First-principles data

Formula & Symmetry & Functional & Remark & Result & observed \\
\hline
Rb3AuO & Cmcm & HSE & - & computed least direct gap 1.44 eV & - \\
monoclinic Cr$_{2}$Ni$_{2}$O$_{7}$ & C2/m & r2SCAN+U & - & computed least direct gap 0.81 eV & - \\
tetragonal Ba$_{2}$MnNbO$_{6}$ & I4/mmm & r2SCAN+U & - & computed least direct gap 1.31 eV & - \\
orthorhombic Ag$_{2}$Se$_{4}$SnSr & Ama2 & HSEsol & - & computed least direct gap 1.60 eV; computed band gap with spin-orbit coupling 1.39 eV; density 5.72 g/cm³; energy above competing phases -2 meV/atom & - \\
tetragonal Be$_{2}$O$_{4}$Si & I$\bar{4}$ & HSE & - & computed least direct gap 8.33 eV; density 3.07 g/cm³; energy above competing phases 111 meV/atom & Be2O4Si (R-3): band gap = 8.5 eV (single crystal, 300 K, estimate from VUV reflection and luminescence excitation spectra); Be2O4Si (phenazite, R-3): density = 3 g/cm³ (298 K) \\
RhTeBr & P3m1 & HSE & - & computed least direct gap 2.04 eV & - \\
monoclinic Cl$_{4}$Cs$_{4}$SeSn & P2$_{1}$/m & HSE & - & computed least direct gap 2.50 eV & - \\
cubic Ba$_{2}$CaO$_{6}$Os & Fm$\bar{3}$m & HSE & - & computed least direct gap 1.19 eV & - \\
orthorhombic GePtS & Pca2$_{1}$ & HSE & - & computed least direct gap 2.01 eV & - \\
monoclinic O$_{2}$S$_{3}$Sb$_{2}$Sr$_{2}$ & C2/c & HSE & - & computed least direct gap 2.69 eV & O2S3Sb2Sr2 (P21/c): band gap = 2.44 eV (powder, diffuse reflectance) \\
triclinic C$_{4}$Cl$_{6}$N$_{2}$ & P$\bar{1}$ & r2SCAN+D4 & - & computed least direct gap 3.12 eV & - \\
In2TiBr6 & Fm-3m & HSEsol & - & computed least direct gap 2.34 eV; density 4.79 g/cm³; energy above competing phases 55 meV/atom & - \\
tetragonal GaH$_{4}$Na & I$\bar{4}$ & HSE & - & computed least direct gap 6.61 eV & - \\
monoclinic H$_{2}$MnO$_{3}$ & Cc & r2SCAN+U+rVV10 & - & computed least direct gap 1.59 eV & - \\
rhombohedral KO$_{2}$Sm & R$\bar{3}$m & HSE & 4f levels left out & computed least direct gap 5.43 eV & - \\
tetragonal Ba$_{2}$HfO$_{6}$Ti & P4mm & HSE & - & computed least direct gap 4.09 eV & - \\
trigonal Al$_{5}$Bi$_{2}$Br$_{5}$Se$_{8}$ & P3m1 & HSE & - & computed least direct gap 0.77 eV & - \\
rhombohedral BO$_{3}$Y & R$\bar{3}$c & HSE & - & computed least direct gap 7.05 eV & - \\
orthorhombic Br$_{5}$Cs$_{2}$FV$_{2}$ & Amm2 & r2SCAN+U & - & computed least direct gap 3.05 eV & - \\
orthorhombic ClORb$_{3}$ & Pnma & GGA-PBE & - & computed least direct gap 0.67 eV & - \\
trigonal F$_{6}$NaP & P$\bar{3}$1c & HSE & - & computed least direct gap 10.10 eV & - \\
monoclinic GaI$_{4}$K & P2$_{1}$/c & HSEsol & - & computed least direct gap 3.81 eV; density 3.91 g/cm³; energy above competing phases -59 meV/atom & - \\
tetragonal Ca$_{2}$P$_{4}$Si & I$\bar{4}$2d & r²SCAN & - & computed least direct gap 0.91 eV & - \\
KNbCl6 & P-4n2 & HSE & - & computed least direct gap 3.31 eV & - \\
orthorhombic GdMnO$_{3}$ & Pnma & GGA-PBE & - & computed least direct gap 0.10 eV & - \\
triclinic Cs$_{2}$PSe$_{5}$ & P$\bar{1}$ & HSE & - & computed least direct gap 2.46 eV & - \\
rhombohedral RbSe$_{2}$Y & R$\bar{3}$m & r²SCAN & - & computed least direct gap 3.11 eV & - \\
monoclinic Cl$_{8}$OSb$_{2}$ & C2/m & r2SCAN+D4 & - & computed least direct gap 1.94 eV & - \\
rhombohedral Cl$_{3}$Er & R$\bar{3}$c & HSE & 4f levels left out & computed least direct gap 6.36 eV & - \\
monoclinic BiF$_{7}$Lu$_{2}$O & Cm & HSE & - & computed least direct gap 6.66 eV; density 7.43 g/cm³ & - \\
Na6ZnSn2 & C2/m & HSE & - & computed least direct gap 0.40 eV & - \\
tetragonal F$_{5}$Pa & P4/n & HSE & - & computed least direct gap 5.84 eV & - \\